Calculated properties

When the (100) surface of CuSe2 (Pnnm) (15.0 Å film) is calculated with DFT (PBE), the work function φ is 5.00 eV.
We ran DFT (PBEsol) on Ga (Cmce) and found that its average DOS within approximately ±0.4 eV of the Fermi level is 0.220 states/eV per atom.
We ran PET-MAD-S 1.6 (machine-learned potential) on PdAu₃ (No. 12) and found that its cell volume per atom is 17.1 Å^3/atom.
When Cr(1 1 1) surface (No. 229) (5.7 Å slab) is calculated with WC (remark: doubtful: it includes the strain energy of another functional's geometry), the surface energy is 3.87 J/m². When Cr (bcc, Im-3m) is measured, the mean surface energy is 2.2 J/m².
When a substitutional Mn impurity at the Mg site in CaMg₄Y (No. 216) (site fraction 1/16) is calculated with optB88-vdW (remark: doubtful: it includes the strain energy of another functional's geometry), the substitution energy is 0.99 eV.
When ordered Hf₀.₅Zr₀.₅C (No. 123) is calculated with DFT (PBE), the average DOS within approximately ±0.4 eV of the Fermi level is 0.148 states/eV per atom.
We ran HSE06@PBE on GaAlO₃(11-20) surface (No. 161) (9.9 Å slab) and found that its valence band maximum below the vacuum level is 8.41 eV.
We ran r2SCAN meta-GGA on a neutral Sn vacancy in gray tin (Sn) (32-atom cell, chemical potentials of the pure elements) and found that its formation enthalpy is 2.39 eV. When Sn (β, I41/amd) is measured, the vacancy formation energy is 0.51 eV.
When a substitutional Sn impurity at the Si site in Ta₂Si (No. 140) (dopant: Sn, 12.5%) is calculated with r2SCAN meta-GGA, the average DOS within approximately ±0.4 eV of the Fermi level is 0.560 states/eV per atom.
We ran r2SCAN meta-GGA on a neutral Te vacancy (next to 3 Cr) in MoCrTe4 (P-6m2) (24-atom cell, from the pure elements) (remark: doubtful: it includes the strain energy of another functional's geometry) and found that its formation enthalpy is 0.17 eV.
When a neutral vacant W site in W₂B (No. 140) (biaxially strained by -2% in the (001) plane, supercell of 24 atoms, tungsten-rich) is calculated with LAK (remark: doubtful: it includes the strain energy of another functional's geometry), the formation enthalpy is 2.40 eV.
When ordered InAs₀.₂₅P₀.₅Sb₀.₂₅ (No. 111) is calculated with r2SCAN meta-GGA, the G_VRH is 29.07 GPa, the E_Hill is 74.75 GPa, the excess enthalpy over a mechanical mixture of P-43m In₄P₃Sb and P-43m In₄As₃Sb is 2.308 meV/atom, the isotropic Poisson ratio (VRH) is 0.286, the empirically estimated Vickers hardness is 4.389 GPa and the v_L (polycrystal) is 4.315 km/s.
We ran PBE+D3(BJ) on CuNi2I6 (C2/m) (remark: not the ground state) and found that its length of lattice vector a is 17.04 Å, its b is 3.872 Å, its c lattice constant is 7.800 Å, its crystal density is 6.245 g cm⁻³, its mean nearest-neighbour (NN) spacing is 2.699 Å and its conventional unit-cell parameter β is 103.2 deg.
When CoNiGeSi(0 0 1) surface (No. 11) (17.5 Å slab) is calculated with DFT (PBE) (remark: doubtful: it includes the strain energy of another functional's geometry), the surface energy is 1.63 J/m².
When monoclinic Ga₂S₃(0 1 0) surface (9.8 Å slab) is calculated with AM05, the CBM depth below vacuum is 4.07 eV.
We ran DFT (PBEsol) on a neutral Cu self-interstitial in CuAlCl₄ (No. 112) (24-atom supercell) (remark: doubtful: the moment doesn't fit the electron count, so bands are partly filled on this k-mesh) and found that its theoretical max. energy gap near E_F is 1.176 eV and its theoretical electronic gap between occupied and empty levels is 0.000 eV. In the lab, undoped CuAlCl4 (P-42c) shows an optical gap of 4.39 eV (powder, diffuse reflectance).
When the (111) surface of Au3Cu (Pm-3m) (6.9 Å film) is calculated with r2SCAN meta-GGA, the surface energy is 0.97 J/m².
We ran PBE0+D3(BJ)-ATM on NbVO₅ (No. 8) and found that its theoretical energy gap is 4.01 eV.
When a neutral vacant Ga site in ordered Ga₀.₂₅Al₀.₇₅N (No. 166) (32-atom cell, chemical potentials of the pure elements) is calculated with MACE-MPA-0 (machine-learned potential), the formation enthalpy is 3.35 eV.
We ran DFT (PBEsol) on In6P2Sb3As (Pmm2) and found that its cell volume per atom is 30.3 Å^3/atom.
We ran DFT (PBEsol) on a (110) surface slab of PtGa (thickness of about 10 Å, with substitution of the outermost Ga by Ge) and found that its work function φ is 4.86 eV.
We ran DFT (PBEsol) on ordered In₀.₅Al₁.₅O₃ (No. 146) and found that its reciprocal of the direction-averaged inverse hole effective mass is 2.117 m0.
When the (110) surface of CdZnTe2 (I-42d) (11.1 Å film) is calculated with DFT (PBEsol), the surface energy is 0.31 J/m².
When FePt2Ni (Pmmm) is calculated with EAM (force field), the cell volume per atom is 12.7 Å^3/atom.